First-principles data

formula  space group  system  functional  elastic Debye temperature [K]  measured
AlGa₂Sb₃  #156  -  DFT-PBEsol  263.3  -
Ru₃Ag  #139  -  DFT-PBEsol  453.5  -
AlBN₂  #160  -  DFT-PBEsol  1069  -
Mg₃CaO₄  #221  -  DFT-PBE  803.1  -
L10 GaTi  -  -  DFT-PBEsol  456.3  -
face-centered cubic technetium  -  -  DFT-PBEsol  491.6  Tc (P63/mmc): Debye temperature = 422 K (298 K)
Al₂GaPSb₂  #8  -  PET-OMAD-S (machine-learned potential)  303.5  -
VTaC  #156  -  DFT-PBEsol  489.1  -
MoTa₂CN₂  #38  -  DFT (r2SCAN)  580.1  -
hcp Re  P63/mmc  at 2 GPa  DFT-PBEsol  404.2  Re (P63/mmc) at ambient pressure: Debye temperature = 415 K (calorimetric, low-temperature specific heat)
AlAgPtRu  #216  -  DFT-PBEsol  293.2  -
Ca3Sb2  P-3m1  -  DFT-PBEsol  219.6  -